{"formula": "palladium", "xc": "DFT (PBE)", "remark": "doubtful", "electronic density of states near the Fermi level (within about 0.4 eV) [states/eV per atom]": 1.566}
{"formula": "WMoSe4", "sg": "Cm", "case": "sheet, 2 layers", "xc": "HSE06@PBE", "calculated minimum vertical band gap [eV]": 1.869, "experiment": "bulk WMoSe4 (alloy, P63/mmc): smallest direct gap = 1.6 eV (80 K, reflectance)"}
{"formula": "Ge2N2O", "sg": "Cmc2_1", "case": "neutral O interstitial, 30-atom host supercell", "xc": "HSE06@PBE", "calculated largest spacing between adjacent energy levels near the Fermi level [eV]": 3.461, "calculated energy gap between occupied and unoccupied states [eV]": 3.461}
{"formula": "indium phosphide", "xc": "AM05", "remark": "doubtful: it includes the strain energy of another functional's geometry", "ΔEf [eV/atom]": -0.21, "experiment": "formation enthalpy = -88.7 kJ/mol (298 K)"}
{"formula": "SnSiO4", "sg": "P2", "xc": "r2SCAN+rVV10", "ΔEf [eV/atom]": -2.26}
{"formula": "GaAl", "sg": "C2/m", "case": "neutral Ga vacancy, 36-atom cell, Al-rich", "xc": "DFT (PBE)", "remark": "doubtful: it includes the strain energy of another functional's geometry", "defect formation enthalpy ΔHf [eV]": 0.15}
{"formula": "rhombohedral Bi2Se3", "sg": "R-3m", "case": "sheet, 1 layer", "xc": "HSE06@PBE", "calculated minimum vertical band gap [eV]": 1.753, "experiment": "Bi2Se3 (tetradymite-type, 2 quintuple layers, R-3m): optical gap = 0.8 eV (few layers, film, 2 layers, optical absorption)"}
{"formula": "SbVSe4", "sg": "P2/m", "case": "atomically thin sheet, 1-layer", "xc": "DFT (LDA)", "electronic density of states near the Fermi level (within about 0.2 eV) [states/eV per atom]": 0.464, "largest on-site spin moment [μB]": 0.000}
{"formula": "Ti2Nb2CN3", "sg": "I4/mmm", "xc": "DFT (PBE)", "remark": "doubtful: it includes the strain energy of another functional's geometry", "alloy formation enthalpy from the P4/mmm parent compounds TiNbN2 and TiNbC2 [meV atom⁻¹]": -28.86}
{"formula": "CoNiH2", "sg": "P4/mmm", "xc": "DFT (PBEsol)", "mean atomic volume [Å³ per atom]": 6.2}
{"formula": "wurtzite zinc selenide(10-10)", "case": "film 10.3 angstroms in thickness", "xc": "HSE06@PBE", "CBM depth below vacuum [eV]": 3.59, "experiment": "ZnSe (F-43m): electron affinity = 4.09 eV (approximate value)"}
{"formula": "hexagonal tungsten disilicide(0001)", "case": "film 6.6 angstroms in thickness", "xc": "DFT (PBE)", "surface energy per unit area [J m-2]": 1.99}
{"formula": "W2S3Se", "sg": "P3m1", "case": "substitutional I impurity at the S site (site 3 of 3), 1 out of 12", "xc": "rVV10", "lattice parameter a [Å]": 3.263, "c lattice constant [Å]": 13.01, "average distance from the dopant site to its 3 nearest neighbors [Å]": 2.866, "change in average atomic volume [%]": 3.763}
{"formula": "MgCuSn", "sg": "F-43m", "case": "neutral B interstitial, 24-atom cell, from the pure elements", "xc": "revTPSS", "remark": "doubtful: it includes the strain energy of another functional's geometry", "defect formation enthalpy ΔHf [eV]": 2.75}
{"formula": "gallium telluride", "case": "neutral Ga-on-Te antisite defect in a sheet, 36-atom host supercell", "xc": "RPBE", "calculated largest spacing between adjacent energy levels near the Fermi level [eV]": 0.925, "calculated energy gap between occupied and unoccupied states [eV]": 0.000}
{"formula": "CaMgH4(100)", "sg": "P2_1/m", "case": "film 5.8 angstroms in thickness", "xc": "PBE+D4", "remark": "doubtful: it includes the strain energy of another functional's geometry", "surface energy per unit area [J m-2]": 0.76}
{"formula": "BiSb3SeTe5", "sg": "R3m", "case": "substitutional Cl impurity at the Se site, 1 out of 4", "xc": "r2SCAN+D3(BJ)", "lattice parameter a [Å]": 4.305, "c lattice constant [Å]": 60.64, "average distance from the dopant site to its 3 nearest neighbors [Å]": 2.982, "change in average atomic volume [%]": 0.717}
{"formula": "IGZO", "sg": "R3m", "case": "neutral interstitial H, 28-atom supercell, elemental reference states", "xc": "WC", "defect formation enthalpy ΔHf [eV]": 0.75}
{"formula": "SnPtS2Se2", "sg": "P2/m", "case": "sheet, 1 layer", "xc": "PBE+D3(BJ)", "ionization energy [eV]": 5.95}
{"formula": "MgNi2O3(10-10)", "sg": "P-3m1", "case": "film 10.3 angstroms in thickness", "xc": "PW91", "calculated band gap [eV]": 0.00}
{"formula": "WMo3N4", "sg": "P-6m2", "case": "substitutional Cl impurity at the N site (next to 6 Mo), 1 out of 16", "xc": "LAK", "electronic density of states near the Fermi level (within about 0.4 eV) [states/eV per atom]": 0.394}
{"formula": "ThPt2", "sg": "Fd-3m", "case": "neutral Th monovacancy, 24-atom host supercell", "xc": "DFT (PBEsol)", "electronic density of states near the Fermi level (within about 0.4 eV) [states/eV per atom]": 0.583}
{"formula": "CoFe(110)", "sg": "Pm-3m", "case": "film 7.8 angstroms in thickness", "xc": "DFT (LDA)", "net magnetization [μ_B/atom]": 2.13}
{"formula": "Ba2SrHf3O9", "sg": "P2/m", "xc": "HSE06@PBE", "calculated largest spacing between adjacent energy levels near the Fermi level [eV]": 5.436, "calculated energy gap between occupied and unoccupied states [eV]": 5.436}
{"formula": "rutile titanium dioxide(100)", "case": "film 4.6 angstroms in thickness", "xc": "DFT (PBE)", "ionization energy [eV]": 7.99, "experiment": "TiO2 (P42/mnm): ionisation energy = 7.67 eV (single crystal, (110) face, UPS work function plus XPS valence-band edge)"}
{"formula": "Hf2Ti2P3", "sg": "R3", "case": "neutral P interstitial, 28-atom supercell, elemental reference states", "xc": "PET-OMat-S (machine-learned potential)", "defect formation enthalpy ΔHf [eV]": 2.74}
{"formula": "Y3Sc4InN8", "sg": "Pmmm", "case": "neutral Y-on-Sc antisite, 32-atom cell, from the pure elements", "xc": "DFT (PBEsol)", "defect formation enthalpy ΔHf [eV]": 0.22}
{"formula": "chromium diantimonide(010)", "sg": "Pnnm", "case": "film 10.1 angstroms in thickness", "xc": "DFT (LDA)", "vacuum work function [eV]": 4.73}
{"formula": "InGa4Sb5(11-20)", "sg": "R3m", "case": "film 8.8 angstroms in thickness", "xc": "PBE+D3", "CBM depth below vacuum [eV]": 3.92}
{"formula": "ZrNb3C4", "sg": "R-3m", "case": "(11-20) surface, 6.4 Å film", "xc": "DFT (PBE)", "remark": "doubtful: it includes the strain energy of another functional's geometry", "surface energy per unit area [J m-2]": 3.05}
{"formula": "CsRbI2", "sg": "R-3m", "xc": "DFT (PBE)", "CBM effective mass [m0]": 0.35}
{"formula": "BeHg2Zn", "sg": "P2_1", "xc": "DFT (PBEsol)", "ΔEf [eV/atom]": 0.21}